revTPSS predicts that cubic CoO (Fm3̄m, cubic) (remark: in its own antiferromagnetic order) has a magnetic moment of 0.00 μB/atom.
r2SCAN0 gives InCsCl₃ (I4/m, tetragonal) a calculated band gap of 3.81 eV. In the lab, InCsCl3 (I4/m) shows an optical gap of 3.0 eV (charge-ordered distorted double perovskite, 300 K, optical absorbance).
r²SCAN predicts that CdI2-type MgI₂ has a formation energy of -1.23 eV/atom. In the lab, MgI2 (P-3m1) shows a formation enthalpy of -360.1 kJ/mol (298 K).
AM05 predicts that Ni₃Nb (Pmmn, orthorhombic) has a volume of 11.9 Å³/atom. Experiment gives it a volume of 12.44 Å³/atom (diffraction).
BLYP predicts that fcc YH₂ has a lattice constant a of 5.256 Å. Measurements on YH2 (Fm-3m) find a = 5.205 Å (CaF2 type).
revPBE predicts that 1:2 ordered perovskite Ta₂MgBa₃O₉ has a lattice constant a of 5.866 Å and a lattice constant c of 7.205 Å. When Ta2MgBa3O9 (P-3m1) is measured, a = 5.774, c = 7.095 Å (perovskite, ceramic).
GGA-PBE predicts that perovskite ZnKF₃ (Pm3̄m, cubic) has an isotropic shear modulus of 32.9 GPa, an isotropic Young's modulus of 85.3 GPa, an isotropic Poisson's ratio of 0.297, an elastic constant C11 of 116 GPa, an elastic constant C12 of 47.2 GPa and an elastic constant C13 of 47.2 GPa. In the lab, ZnKF3 (Pm-3m) shows a shear modulus of 39.2 GPa (Voigt average of measured elastic constants), a Poisson's ratio of 0.289 (cubic perovskite, 295 K, Hill average of measured single-crystal elastic constants, ultrasonic pulse), a C11 of 134.5 GPa and a C12 of 52.7 GPa.
r2SCAN+D3 predicts that Al₂Ca₃Si₃O₁₂ garnet has a lattice constant a of 11.806 Å. In the lab, it shows a = 11.851 Å (grossular, synthetic end member).
optB88-vdW predicts that Bi2ZnB2O7 (Pba2) has a formation energy of -1.98 eV/atom.
GGA-PBEsol gives α-KNO₃ a volume of 15.8 Å³/atom. In experiments on it, the volume is 15.96 Å³/atom (298 K, diffraction).
r2SCAN0 predicts that Cr₂S₃O₁₂ (R3̄, rhombohedral) has a calculated least direct gap of 6.46 eV.
GGA-PBEsol predicts that monoclinic ZrLi₂O₃ (C2/c, monoclinic) has a lattice constant a of 5.339 Å, a lattice constant b of 9.015 Å, a lattice constant c of 5.368 Å and a cell angle β of 111.76 degrees. As measured, it has a = 5.427, b = 9.031, c = 5.423 Å (powder X-ray diffraction, on the paper's own axes).